Calculated properties

Task: estimate the MACE-MPA-0 (machine-learned potential) result for Y2Sr2O2S3 in C2/m.
Answer: atomic volume 23 Å³ per atom

Task: estimate the SevenNet-0 (machine-learned potential) result for HfCuF6 in R-3.
Answer: atomic volume 15 Å³ per atom

Q: What does MACE-MPA-0 (machine-learned potential) give for PtNi in P2/m (under uniaxial strain of +1% in the [001] direction)?
A: The atomic volume is 14 Å³ per atom.

Task: estimate the MACE-MPA-0 (machine-learned potential) result for NiPtMoNb in Pmmm.
Answer: atomic volume 15 Å³ per atom

When AgGaSe2 (I-42d) at ambient pressure is measured, the volume is 24.42 Å³/atom (diffraction).
Task: estimate the PET-OMAD-S (machine-learned potential) result for chalcopyrite silver gallium diselenide (at p = 1 GPa).
Answer: atomic volume 24 Å³ per atom

Task: estimate the PET-OMAD-S (machine-learned potential) result for Sn3SeTe2 in C2/c.
Answer: atomic volume 29 Å³ per atom

Task: estimate the r2SCAN+D3(BJ) result for C6H21GaN3P in Cc.
Answer: atomic volume 9 Å³ per atom

Task: estimate the r²SCAN result for Ni2PdCo5 in R3m.
Answer: atomic volume 11 Å³ per atom

Task: estimate the GGA-PBEsol result for SnPb3MgTe5 in R3m (ordered R3m structure with 7% unlike-atom pairs).
Answer: atomic volume 31 Å³ per atom

Task: estimate the r2SCAN+rVV10 result for Ti2SnHfS8 in P3m1.
Answer: atomic volume 21 Å³ per atom

Task: estimate the SevenNet-0 (machine-learned potential) result for OsCdBr6 in R-3.
Answer: atomic volume 30 Å³ per atom

Q: What does r2SCAN+rVV10 give for AuNi7Ag2Ca2 in Pm?
A: The atomic volume is 14 Å³ per atom.

Task: estimate the GGA-PBEsol result for PtPd7Mo in Imm2.
Answer: atomic volume 15 Å³ per atom

Task: estimate the GGA-PBEsol result for AlCu6Ti5 in Immm.
Answer: atomic volume 14 Å³ per atom

Task: estimate the WC result for SiC2N4 in Pn-3m ((001) in-plane biaxial strain of +1%).
Answer: atomic volume 22 Å³ per atom

Task: estimate the PET-OMat-S (machine-learned potential) result for In2AuNi3 in P6/mmm ((0001) in-plane biaxial strain of -0.8%).
Answer: atomic volume 17 Å³ per atom

Task: estimate the SevenNet-l3i5 (machine-learned potential) result for Hf3GeO in Cmcm.
Answer: atomic volume 16 Å³ per atom

Task: estimate the GGA-PBEsol result for B4 magnesium selenide (under uniaxial strain of -2.25% in the [11-20] direction).
Answer: atomic volume 26 Å³ per atom

Q: What does BEEF-vdW give for Ru4Y3Sb in R-3m?
A: The atomic volume is 19 Å³ per atom.

Q: What does PET-OMat-S (machine-learned potential) give for AlCu2Co2Ir in Imm2 (at p = 6 GPa)?
A: The atomic volume is 12 Å³ per atom.

Task: estimate the HSE result for Pt5Li in P4/mmm.
Answer: atomic volume 14 Å³ per atom

Task: estimate the r²SCAN result for Si2Ge in P63/mmc.
Answer: atomic volume 16 Å³ per atom

Q: What does r²SCAN give for AlAg2NaCl6 in Fm-3m?
A: The atomic volume is 23 Å³ per atom.

Task: estimate the r2SCAN+D3(BJ) result for SnTaHfTe6 in P3m1 (under uniaxial strain of +1% in the [11-20] direction).
Answer: atomic volume 30 Å³ per atom